First-principles data

Mg$_{2}$AsBiO$_{6}$ (space group R3, #146) by DFT-r2SCAN → volume 11 Å³ per atom
CoPdAu$_{2}$In (space group P3m1, #156), -2% strain applied along the [0001] axis by DFT-r2SCAN → volume 18 Å³ per atom
NiRuAl3 (space group Cmmm) by DFT-r2SCAN → volume 13 Å³ per atom
Zr$_{4}$Pd$_{5}$In (space group P4/mmm, #123) by DFT-PBEsol → volume 18 Å³ per atom
Mn$_{7}$Fe (space group Fm$\bar{3}$m, #225) by MACE-MPA-0 (machine-learned potential) → volume 11 Å³ per atom
InAlW$_{2}$O$_{8}$ (space group P$\bar{3}$m1, #164) by DFT-r2SCAN → volume 16 Å³ per atom
GaSe (space group P63/mmc) by r2SCAN+D3(BJ) → volume 24 Å³ per atom [measured: GaSe (P-6m2): volume = 24.14 Å³/atom (diffraction)]
Mn$_{2}$PbAl (space group P4/mmm, #123) by DFT-r2SCAN (remark: doubtful) → volume 19 Å³ per atom